Calculated properties

crystal, symmetry, method, calculated band gap [eV], experiment
Rb2Mg(TeO3)2, R-3m, HSE06, 5.1, -
SrMgCo2O6, #15, r2SCAN+U, 1.5, -
Hf3Tl, #160, r2SCAN, 0.0, -
TlAuHfSe3, #63, HSE06, 0.9, -
RbLaBr4, #166, HSEsol, 5.1, -
A15 Ta3Pt, -, r2SCAN, 0.0, "band gap = 0 eV (A15, a metal, no gap)"
RbVI3, #194, r2SCAN, 2.2, -
Cs2NaLuF6, #225, DD-r2SCANH with spin-orbit coupling, 12.3, -
Pd2OCl2 (palladium(II) oxychloride), #141, PBE, 0.7, -
MnPdO4, #14, r2SCAN+U+rVV10, 0.6, -
Pt3S2Cl2, #71, HSE06, 1.8, -
Tl3ZnBr5, #140, DD-RSH-CAM with spin-orbit coupling, 4.1, -
Rb3LuI6, #5, HSE06, 4.8, -
ZrSnSe3, #156, HSE06, 0.1, "ZrSnSe3 (orthorhombic needle-like phase, Pnma): band gap = 1.0 eV (single crystal, 300 K, spectroscopic ellipsometry)"
galena (lead(II) sulfide), -, HSE06, 0.8, band gap = 0.4 eV (bulk)
MoH2S2, #187, HSE06, 2.0, -
LiCd(OH)3, #161, HSE06, 4.0, -
K2PtAs2, #63, HSE06, 1.6, -
K2Fe4O7, #162, r2SCAN, 1.4, "optical gap = 1.44 eV (hexagonal, powder, from absorption edge wavelength, diffuse reflectance)"
Fe2Ni3Si, #166, r2SCAN, 0.0, -
GeTe (germanium telluride), #198, HSE06, 1.3, "GeTe (R3m): optical gap = 0.8 eV (crystalline, approximate absorption edge, probably Burstein-shifted above the true gap)"
Na2ZrF6 (sodium hexafluorozirconate), #162, r2SCAN0, 10.8, -
WN2 (tungsten dinitride), #164, PBE, 0.3, -
CoPt2ScO6, #74, r2SCAN+U, 0.3, -
SrHPO4 (strontium hydrogen phosphate), #1, r2SCAN+rVV10, 6.0, -
LuRhPdBi, #216, r2SCAN, 0.0, -
RbLuTe2, R-3m, HSE06, 2.0, -
BaB2O4 (BBO), #19, DD-r2SCANH with spin-orbit coupling, 8.5, BaB2O4 (R3c): band gap = 6.2 eV (direct)
RbCu4Cl5, #82, HSE06, 2.7, -
ScAlO3 perovskite, Pnma, HSE06, 6.6, -
BaHgGeS4, #40, PBE, 2.0, -
NaOCN (sodium cyanate), #160, DD-r2SCANH, 8.7, -